How well do first-principles methods describe Pb5S2I6 (C2/m)?

Volume
- experiment: 35.26 Å³/atom (diffraction)
- calculated, r²SCAN: 37.46 Å³/atom
- calculated, LAK: 39.81 Å³/atom
- calculated, PBEsol: 34.97 Å³/atom
- calculated, PBE: 39.02 Å³/atom
- calculated, SCAN: 36.84 Å³/atom
- calculated, PBE0: 37.96 Å³/atom
- calculated, optB86b-vdW: 35.74 Å³/atom
- calculated, vdW-DF2: 41.14 Å³/atom
- calculated, revPBE+D3: 34.76 Å³/atom
- calculated, r2SCAN0: 37.18 Å³/atom
- calculated, r2SCAN+D4: 36.56 Å³/atom
- calculated, HSE06: 37.8 Å³/atom
- calculated, LDA: 33.27 Å³/atom
- calculated, OFR2: 35.4 Å³/atom

Density
- experiment: 6.79 g/cm³ (X-ray density)
- experiment: 6.76 g/cm³ (monoclinic, calculated from X-ray cell)
- experiment: 6.743 g/cm³ (monoclinic, calculated from measured lattice parameters, X-ray diffraction)
- experiment: 6.61 g/cm³ (monoclinic, directly measured density)
- calculated, PBE: 6.09 g/cm³
- calculated, r2SCAN+rVV10: 6.65 g/cm³

Band gap
- experiment: 2.0 eV (optical gap, approximate value, reflection spectra)
- experiment: 1.73 eV (diffuse reflectance)
- calculated, an optimally tuned hybrid with spin-orbit coupling, on the r2SCAN+rVV10 structure: 2.42 eV
- calculated, MS2: 2.05 eV
- calculated, optB88-vdW: 1.76 eV
- calculated, HSE06: 2.45 eV
- calculated, r²SCAN: 2.16 eV
- calculated, PBE0: 3.21 eV
- calculated, PBEsol: 1.68 eV
- calculated, LDA: 1.61 eV
- calculated, r2SCAN0, on the r2SCAN+rVV10 structure: 3.34 eV
- calculated, G₀W₀@HSE06, on the r2SCAN+rVV10 structure: 2.90 eV
- calculated, LAK, on the r2SCAN+rVV10 structure: 2.34 eV
- calculated, PBE: 1.89 eV
- calculated, rVV10: 1.67 eV
- calculated, r2SCAN, corrected for spin-orbit coupling: 1.63 eV